{"formula": "GaBSb2 (11-20) surface", "sg": "#160", "case": "8.0 Å film", "xc": "PBEsol", "ionisation energy [eV]": 4.67}
{"formula": "Sn2GeZnO4", "sg": "Pm", "case": "sheet, 2 layers", "xc": "vdW-DF-cx", "remark": "doubtful", "electron affinity χ [eV]": 2.85}
{"formula": "3C-SiC", "sg": "F-43m", "xc": "PET-MAD-S 1.6 (machine-learned potential)", "polycrystalline shear modulus in the Voigt-Reuss-Hill approximation [GPa]": 172.2, "VRH Young's modulus [GPa]": 403.1, "elastic tensor component C11 [GPa]": 355.7, "elastic tensor component C12 [GPa]": 128.0, "elastic tensor component C44 [GPa]": 227.3, "Poisson's ratio (Voigt–Reuss–Hill average)": 0.171, "lab value": "shear modulus = 168 GPa (β, single crystal, unrelaxed, resolved on {111}<110> slip system, from measured elastic constants), Young's modulus = 410 GPa (β, whisker), C11 = 399 GPa (3C, Brillouin spectroscopy), C12 = 142 GPa (zinc blende (3C, beta), quoted earlier experiment), C44 = 256 GPa (cubic), Poisson's ratio = 0.2 (chemical vapour deposited)"}
{"formula": "1T-platinum(IV) selenide", "case": "free-standing 2D crystal, 5 layers", "xc": "PBE", "remark": "doubtful", "work function [eV]": 4.59}
{"formula": "yttrium manganese aluminum antimonide Y2Mn2AlSb", "sg": "#38", "xc": "PBEsol", "total magnetic moment per atom [Bohr magnetons per atom]": 0.91}
{"formula": "gallium aluminum nitride GaAl2N3", "sg": "#36", "case": "(1 0 0) surface plane, 14.1 Å film", "xc": "MACE-MPA-0 (machine-learned potential)", "specific surface energy [J/m^2]": 2.07}
{"formula": "theta-tantalum(III) nitride (11-20) surface", "case": "8.8 Å film", "xc": "LDA (VWN)", "electronic DOS in a window of about ±0.2 eV centered on the Fermi energy [states/eV per atom]": 0.516}
{"formula": "Y2Ni2BiSb", "sg": "R3m", "xc": "BLYP", "remark": "doubtful: it includes the strain energy of another functional's geometry", "formation energy [eV per atom]": -0.74}
{"formula": "PdPtGeSi", "sg": "#31", "case": "neutral Pt antisite on the Ge site, 32-atom cell", "xc": "PBEsol", "avg. 1NN radial relaxation around the defect (+ outward, − inward) [Å]": 0.045, "max. displacement of host atoms [Å]": 0.295}
{"formula": "ordered Mg0.5Zn0.5O", "sg": "#156", "case": "neutral Li in an interstitial position, 32-atom cell, from the pure elements", "xc": "PET-MAD-S 1.6 (machine-learned potential)", "formation energy [eV]": 0.14}
{"formula": "SnSiO4", "sg": "Pmn21", "xc": "PBE0@PBE", "calculated min. direct gap [eV]": 4.612}
{"formula": "Ta-Cu compound Ta3Cu", "sg": "#221", "xc": "PBE", "remark": "doubtful: it includes the strain energy of another functional's geometry", "formation energy [eV per atom]": 0.15}
{"formula": "lead tin iodide PbSnI4", "sg": "#10", "xc": "HSE06@PBE", "calculated VBM–CBM gap [eV]": 2.47}
{"formula": "molybdenum gallium silicide MoGaSi", "sg": "#153", "xc": "PBE", "bulk modulus [GPa]": 177}
{"formula": "ordered Sn0.25Si0.25Ge0.5", "sg": "#6", "case": "neutral missing Ge atom (site 6 of 6), 24-atom cell, from the pure elements", "xc": "AM05", "remark": "doubtful: it includes the strain energy of another functional's geometry", "formation energy [eV]": 1.43}
{"formula": "zinc tin oxide ZnSn2O5", "sg": "#63", "case": "(0 0 1) surface plane, 5.1 Å film", "xc": "revTPSS", "ionisation energy [eV]": 6.01}